DFT results

formula	space group	system	method	remark	result	lab value
C4N5Se3	P-1	at 4.5 GPa	vdW-DF3-opt2	-	average DOS within approximately ±0.4 eV of the Fermi level 0.148 states/eV per atom	-
HfNb3N2	#99	-	PET-OMat-S (machine-learned potential)	-	stiffness matrix element C44 76.20 GPa; isotropic Poisson ratio (VRH) 0.328; longitudinal wave speed cL in a polycrystal 5.720 km/s; S-wave velocity of the polycrystalline material 2.896 km/s; Debye temperature from elastic constants 401.2 K	-
BaSrCo4O8	#162	lattice fixed to that of BaSrFe4O8	PBEsol+DMFT	-	maximum long-time d-shell magnetic moment in the paramagnetic phase 3.661 μ_B; largest instantaneous d-shell moment m_inst 3.700 μ_B	-
MgTaRu2	#123	-	PBEsol+SOC	-	lowest optical phonon frequency at Γ (imaginary shown as negative) 108.5 1/cm	-
MgTa2S4	#58	-	PBEsol	-	cell volume per atom 18 Å3/atom	-
GeBi2Se4	-	nanosheet	HSE06	doubtful	ionization potential 5.1 eV	-
Ti2Au2AlIn	P-4m2	-	MS1	-	heat of formation -0.5 eV atom⁻¹	-
SrCoCuGa2	#123	-	r2SCAN	-	heat of formation -0.2 eV atom⁻¹	-
α-AlH3	-	P = 10 GPa	LDA	-	computed band gap Eg 2.5 eV	AlH3 (R-3c) at ambient pressure: optical gap 3.72 eV (powder, UV-vis diffuse reflectance absorption edge)
Zr5In	Cmmm	-	r2SCAN	-	average DOS within approximately ±0.2 eV of the Fermi level 1.113 states/eV per atom	-
hexagonal WSi2	#180	-1% uniaxial deformation along [0001]	r2SCAN	-	cell parameter a 4.595 angstrom; lattice parameter c 6.545 angstrom; theoretical density 9.992 g cm⁻³; average distance from each atom to its closest neighbor 2.547 angstrom; shortest W nearest-neighbour distance 2.560 angstrom; distance from tungsten to the furthest atom in its first coordination sphere 2.679 angstrom	unstrained WSi2 (CrSi2 type (C40), P6222): density 10.12 g/cm³ (X-ray density); unstrained WSi2 (hexagonal, P6222): a = 4.614, c = 6.414 Å
BaAg2SnSe3Te	#1	-	r2SCAN	-	absorption edge at α = 10 μm⁻¹ 2.122 eV; optical reflectivity at a wavelength of 589 nm 29.46 %; real refractive index (589 nm) 3.306; optical constant k at λ = 589 nm 0.453; real refractive index (193 nm) 1.638; optical constant k at λ = 193 nm 1.983	-
CdI2-type HfS2	-	-	HSE06+D3	-	theoretical density 5.908 g cm⁻³; average distance from each atom to its closest neighbor 2.532 angstrom; cell parameter a 3.616 angstrom; lattice parameter c 6.022 angstrom; minimum nearest-neighbour distance for Hf 2.532 angstrom	density 6.03 g/cm³, a = 3.63, c = 5.86 Å (hexagonal)
GeBi2Sb2S7	#156	-	r²SCAN+rVV10	-	CBM effective mass 0.24 m0	-
LiNbPt2	#123	-	r2SCAN	-	cell volume per atom 14 Å3/atom	-
Co3Ni	I4/mmm	-	PBEsol	-	heat of formation 0.0 eV atom⁻¹	-
SrCa2MoN4	#31	P = 8 GPa	HSE06	-	computed lowest direct band-gap energy E_dir 3.828 eV	-
K2SrCd2Te4	C2/m	-2.4% biaxial strain in the (010) plane, other dimensions held	HSE06	-	computed band gap Eg 2.0 eV	-
MgMnO2	P21/m	+2.25% shear strain between [100] and [010]	PBEsol	doubtful	CBM effective mass 1.82 m0	-
Fe5Ni3	#139	-	r2SCAN	-	cell volume per atom 12 Å3/atom	-
Al3B4P5As2	#44	(010) in-plane biaxial strain of +1.5%	r2SCAN	-	E(ε) − E(0) 6.201 meV/atom; mean in-plane stress (negative in compression) 4.197 GPa	-
LaInO3	#62	lattice fixed to that of LaMnO3	LAK	-	computed lowest direct band-gap energy E_dir 5.150 eV	-
CrPt7	I4/mmm	-	OFR2	-	total magnetic moment per atom 0.3 μ_B/atom	-
Ag2GeS3	#36	-	HSE06	-	cell parameter a 11.95 angstrom; length of lattice vector b 7.057 angstrom; lattice parameter c 6.439 angstrom; theoretical density 4.705 g cm⁻³; average distance from each atom to its closest neighbor 2.311 angstrom; shortest Ag nearest-neighbour distance 2.538 angstrom	a = 11.79, b = 7.075, c = 6.342 Å (powder XRD refinement, on the paper's own axes), density 4.82 g/cm³ (orthorhombic, experimental)